{"compound": "CaF2-type cobalt disilicide", "method": "LDA", "volume [Å³ per atom]": 12.3, "expt.": "volume = 12.87 Å³/atom (diffraction)"}
{"compound": "AlW2Ti", "space_group": "#44", "method": "HSE06", "computed band gap [eV]": 0.00}
{"compound": "Pd3Pt5", "space_group": "#38", "method": "PET-OMAD-S (machine-learned potential)", "volume [Å³ per atom]": 14.9}
{"compound": "LiLuAg2P2", "space_group": "P-3m1", "method": "MACE-MPA-0 (machine-learned potential)", "volume [Å³ per atom]": 17.3}
{"compound": "Nb2CSb", "space_group": "#194", "system": "on the lattice of Hf2CSb", "method": "PBEsol", "resistivity at 300 K [μΩ cm]": 53.2}
{"compound": "TiTa2VC3", "space_group": "#160", "method": "HSE06", "computed band gap [eV]": 0.00}
{"compound": "InScGaAl2N5", "space_group": "#8", "method": "r²SCAN", "remark": "without LO-TO splitting", "top optical phonon [cm⁻¹]": 743}
{"compound": "Hg2Cd2Se3Te", "space_group": "Pm", "method": "r²SCAN", "shortest distance from Se to its first shell of neighbours [Å]": 2.637, "longest distance from Se to its first shell of neighbours [Å]": 2.704}